* fluorite-type BaBr2: LAK calculated electronic band gap 5.05 eV
* alpha-O5V2 in Pmmn, biaxially strained by +1.5% in the (100) plane: PBEsol0 calculated electronic band gap 4.23 eV; vs expt.: unstrained O5V2 (orthorhombic layered (Pmmn)): optical gap = 2.3 eV (single crystal, 300 K, transmission EELS)
* monoclinic SnZn in C2/m: DFT (PBEsol) calculated electronic band gap 0.00 eV
* Heusler GaNi2Ti in Fm-3m: LDA+SOC calculated electronic band gap 0.00 eV
* orthorhombic HfRh in Pmma: HSE03+SOC calculated electronic band gap 0.00 eV; vs expt.: HfRh (phase not stated): band gap = 0 eV (a metal, no gap)
* BaZn2AgSi in I4mm: HSE06 hybrid DFT calculated electronic band gap 0.00 eV
* Ru2AlCu in R-3m: HISS calculated electronic band gap 0.00 eV
* orthorhombic ordered In0.8Al0.2P0.2As0.8 in Imm2, at 1.5 GPa: evGW@r²SCAN calculated electronic band gap 1.15 eV
* bismuthinite (Bi2S3) in Pnma: r²SCAN+D3(BJ)-ATM calculated electronic band gap 1.66 eV; vs expt.: band gap = 1.3 eV (orthorhombic)
* Ga3SbNAs3 in Pmm2, on the lattice of Ga3AlNAs3: HSE06 hybrid DFT calculated electronic band gap 0.00 eV
* CaZnSSe in Pmm2: HSE06 hybrid DFT calculated electronic band gap 2.63 eV
* cubic MgO in Fm-3m: HSE06@PBE calculated electronic band gap 6.52 eV; vs expt.: band gap = 7.83 eV
* monoclinic BiInO4 in P2/c, biaxially strained by +3% in the (001) plane: M11 (remark: doubtful) calculated electronic band gap 6.05 eV
* orthorhombic GaLuTe3 in Cmc21: r²SCAN+D3(BJ)-ATM calculated electronic band gap 0.67 eV
* tetragonal KRbSe in P4/nmm: CAM-B3LYP calculated electronic band gap 5.34 eV
* triclinic AlAs3CdGeInSb in P1: HSE06 hybrid DFT calculated electronic band gap 0.81 eV
* CdPbF6 in R-3: DD-RSH-CAM calculated electronic band gap 7.64 eV
* orthorhombic ordered RaBe2As0.5P1.5 in Amm2: r²SCAN+rVV10 calculated electronic band gap 0.62 eV
* orthorhombic CdIr3 in Imm2: r²SCAN+rVV10 calculated electronic band gap 0.00 eV
* AgAl4Si in P4/mmm: HSE06 hybrid DFT calculated electronic band gap 0.00 eV
* stannite Cu2SiTe4Zn, biaxially strained by -1.2% in the (100) plane: HSE06 hybrid DFT calculated electronic band gap 1.07 eV; vs expt.: unstrained Cu2SiTe4Zn (tetragonal, I-42m): band gap = 1.47 eV
* CdZnS2 in P-4m2, at 0.5 GPa: rVV10+U calculated electronic band gap 1.29 eV
* CaAl2SnO6 in R3: HSE06 hybrid DFT calculated electronic band gap 4.37 eV
* Rb2LiIrCl6 in I4/m: HSE06 hybrid DFT (remark: doubtful) calculated electronic band gap 3.00 eV
* orthorhombic InS in Pnnm, biaxially strained by -1.6% in the (001) plane: PBEsol+D3(BJ) (remark: doubtful: the result may owe much to the strain of another method's geometry) calculated electronic band gap 1.38 eV; vs expt.: unstrained InS (β, orthorhombic, Pnnm): band gap = 2.07 eV (indirect)
* Pb3SiO8 in Cmmm, on the lattice of Sn3SiO8: HSE06 hybrid DFT calculated electronic band gap 1.66 eV
* trigonal Mg6S5Te in P31m: HSE06 hybrid DFT calculated electronic band gap 3.96 eV
* ZnAlAsS in R3m: LC-ωPBE calculated electronic band gap 6.97 eV
* orthorhombic O4SnZr in Cmmm: HSE06 hybrid DFT calculated electronic band gap 3.89 eV
* hexagonal CdRbSb in P63/mmc: HSE06 hybrid DFT calculated electronic band gap 0.65 eV
* CaPtZn2 in P4/mmm: BLYP calculated electronic band gap 0.00 eV
* ZrVBi in I4/mmm, on the lattice of ZrVSb: PBEsol+DMFT calculated electronic band gap 0.00 eV